Ba₂MgB₂S₆ (C2/m) by DFT (PBEsol) -> ε_s 12.9
HfZrGe₂O₈ (I4̄) by DFT (PBEsol) -> ε_s 18.3
MgCd₃S₃Se (Pm) by DFT (PBEsol) (remark: doubtful) -> ε_s 9.0
BeCdSe2 (Cm), at 1 GPa by r2SCAN meta-GGA -> ε_s 9.3
scheelite-type YVO₄ (I4₁/a) by r2SCAN meta-GGA -> ε_s 15.6 [experimental value: YVO4 (I41/amd): static permittivity = 11.03 (polycrystal, microwave TE01δ resonator)]
Sb₂SO₆ (C2/c), (010) plane strained biaxially by -0.75% by DFT (PBEsol) -> ε_s 20.5
YLuAl2O6 (R-3) by r2SCAN meta-GGA -> ε_s 14.7
Na2SrPbCl6 (R3), +3.38% shear strain between [11-20] and [1-100] by r2SCAN meta-GGA -> ε_s 7.9
Zn₃MoO₆ (R3) by DFT (PBEsol) -> ε_s 28.7
BaPdO₃ (P6₃mc), +2.4% axial strain in the [112̄0] direction by r2SCAN meta-GGA -> ε_s 15.3
CsRbBr₂F₂ (I4mm) by r²SCAN+D4 -> ε_s 8.3
Rb4AuBr3 (Cmmm) by r2SCAN meta-GGA -> ε_s 5.1
Ca₂SnTe₃ (Immm), -2% axial strain in the [010] direction by DFT (PBEsol) (remark: doubtful) -> ε_s 34.3
BaCaPCl (R3m) by DFT (PBEsol) -> ε_s 15.5
BeCdZn₂S₄ (R3m), (0001) plane strained biaxially by -1.5% by r2SCAN meta-GGA -> ε_s 8.6
Na₂YAgBr₆ (R3) by r2SCAN meta-GGA -> ε_s 6.5